NiAuCu2In2 [P3m1]
functional: DFT-LDA
theoretical band gap: 0.00 eV

CaGa2 [P63/mmc]
functional: DFT (PBE)
theoretical band gap: 0.00 eV

Sc2GaAlN4 [Cm]
functional: HSE06 hybrid DFT
theoretical band gap: 2.20 eV

rock-salt lead monotelluride [Fm-3m], (0 0 1) facet, d_slab = 9.7 Å
functional: HSE06@PBE
theoretical band gap: 1.23 eV
lab value: bulk PbTe (cubic, Fm-3m): band gap = 0.31 eV (298 K)

ordered ZnSe0.5Te0.5 [R3m], (11-20) facet, d_slab = 4.2 Å
functional: HSE06@PBE
theoretical band gap: 3.21 eV
lab value: bulk ZnSe0.5Te0.5 (alloy, F-43m): band gap = 2.12 eV

Cs4WSeO6 [P3]
functional: HSE06 hybrid DFT
theoretical band gap: 3.70 eV

Cd6ZnHgSe8 [P1]
functional: DFT (PBEsol)
theoretical band gap: 0.35 eV

CaZn2Sb2, (10-11) film, about 14 Å thick, with Sn for the outermost Zn
functional: DFT (PBE)
theoretical band gap: 0.37 eV

GaLu3O6 [R3]
functional: SCAN
theoretical band gap: 4.35 eV

Pd4Co2Si3 [Amm2], (010) surface, 5.2 Å film
functional: DFT (PBE)
theoretical band gap: 0.00 eV

GeSb2Se2Te2 [R3m]
functional: HSE06 hybrid DFT
remark: doubtful: the step to a band edge, which was taken from another method's bands, may not hold here
theoretical band gap: 0.33 eV

NaLaSn2O6 [Amm2]
functional: HSE06@PBE
theoretical band gap: 2.91 eV

Hf2Au [I4/mmm], (0 0 1) facet, d_slab = 5.8 Å
functional: PW91
theoretical band gap: 0.00 eV

InGa2As3 [Imm2]
functional: HSEsol
theoretical band gap: 0.77 eV

Ge2SiC [R3m], (11-20) facet, d_slab = 7.1 Å
functional: DFT (PBE)
theoretical band gap: 0.00 eV

HfTiO4 [P2/c], (001) surface, 5.1 Å film
functional: HSE06 hybrid DFT
theoretical band gap: 4.46 eV
lab value: HfTiO4 (orthorhombic, Pbcn): optical gap = 3.42 eV (nanostructure, nanocrystalline sputtered film, allowed indirect transition, optical transmission)

Cd4STe2Se [Pmm2]
functional: PBE0
theoretical band gap: 2.12 eV

ordered GaTe0.5Se0.5 [P3m1], 2D slab, layer count 2
functional: HSE06@PBE
theoretical band gap: 1.62 eV
lab value: GaTe0.5Se0.5 (alloy, monoclinic, C2/m): band gap = 1.8 eV (nanostructure, photoluminescence)

La2SO6 [C2/c]
functional: HSE06@PBE
theoretical band gap: 7.64 eV
lab value: band gap = 5.3 eV (monoclinic)

Ag3Sb [Pmmn]
functional: PW91
theoretical band gap: 0.00 eV
lab value: Ag3Sb (phase not stated): band gap = 0 eV (metallic, no gap)

In2GaAsSb2 [P3m1], (11-20) facet, d_slab = 8.8 Å
functional: r2SCAN meta-GGA
theoretical band gap: 0.98 eV

rock-salt CaS [Fm-3m], (001) surface, 11.3 Å film
functional: HSE06 hybrid DFT
theoretical band gap: 3.51 eV
lab value: bulk CaS (Fm-3m): band gap = 4.4 eV

ordered In0.5Sc0.5N [Pna21], (0 1 0) facet, d_slab = 10.6 Å
functional: DFT (PBEsol)
theoretical band gap: 1.64 eV

GaScSb2SeTe5 [Pm]
functional: HSEsol
theoretical band gap: 1.14 eV

AlPb2NbO6 [Pmm2]
functional: TPSS
theoretical band gap: 1.85 eV

beta-copper monochloride, (10-10) facet, d_slab = 9.9 Å
functional: DFT (PBE)
remark: doubtful: the cells may differ in a second way, such as a distortion that only some of them made, so their differences needn't come from the stated change
theoretical band gap: 1.25 eV
lab value: bulk CuCl (γ, cubic): band gap = 3.4 eV (direct, at low temperature)

ordered Ga0.25Al0.75P0.25Sb0.75 [Cm], (0 1 0) facet, d_slab = 6.3 Å
functional: HSE06 hybrid DFT
remark: doubtful: the step to a band edge, which was taken from another method's bands, may not hold here
theoretical band gap: 0.51 eV

WMoTe4 [Pmma], sheet, 2 layers
functional: DFT (PBEsol)
theoretical band gap: 0.97 eV

2H-WSSe, 2D slab, 1 layer thick
functional: PBE+D3(BJ)
theoretical band gap: 1.79 eV
lab value: WSSe (P3m1): optical gap = 1.84 eV (film, 1 layer, photoluminescence band centre)

niobium(III) nitride [I41md], (1 1 0) facet, d_slab = 7.2 Å
functional: HSE06@PBE
theoretical band gap: 0.45 eV
lab value: bulk NbN (phase not stated): band gap = 0 eV (a metal, no gap)

YScIn2Al2N6 [Pm]
functional: PBE0+D3(BJ)
theoretical band gap: 3.49 eV

iridium ditelluride [P-3m1], 2D slab, 1 layer thick
functional: DFT-LDA
theoretical band gap: 0.00 eV
lab value: bulk IrTe2 (C2/m): band gap = 0 eV (a metal, no gap)